Computed values

According to PET-OMat-S (machine-learned potential), Pt5Cu7 in C2/m has an incompressibility of 180 GPa.
At the MACE-MPA-0 (machine-learned potential) level, hexagonal Nb4InC2Bi in P-6m2 shows an incompressibility of 150 GPa.
At the SevenNet-0 (machine-learned potential) level, cubic TiRuCoAl in F-43m shows an incompressibility of 209 GPa.
According to PBEsol, monoclinic SrSiAs2O8 in C2/m has an incompressibility of 75 GPa.
At the r²SCAN level, wolframite InNbO4 shows an incompressibility of 182 GPa. Experimentally, it has a bulk modulus of 179 GPa (powder, synchrotron X-ray diffraction under pressure).
According to PET-MAD-S 1.6 (machine-learned potential), rhombohedral Y2Pd6Si in R-3m has an incompressibility of 135 GPa.
According to MACE-MPA-0 (machine-learned potential), tetragonal IrCo2Al in P4/mmm (remark: doubtful: it relaxed to a cell whose proportions differ from the given one's by over 8%) has an incompressibility of 192 GPa.
According to PET-OMat-S (machine-learned potential), trigonal RuNi3Cu2 in P3m1 has an incompressibility of 191 GPa.